Compound  Space group  Functional  Mean atomic volume [Å3/atom]  measured
BaTh2TeSe4  Pmc2_1  r2SCAN+rVV10  30.3  -
ThMn2Ga2  I4/mmm  r²SCAN  19.2  -
CuZnBS3  Cc  HSEsol  15.6  -
Fe2(OH)F5  C2  r2SCAN+U  10.9  -
potassium dicyanamide  Amm2  r²SCAN  21.6  KC2N3 (P21/c): volume 15.18 Å³/atom (diffraction)
Rb2AgPdCl6  Fm-3m  r2SCAN+rVV10  25.0  -
WNiSi  Cmcm  r²SCAN  12.1  -
LaMnRuO6  P312  r²SCAN  12.8  -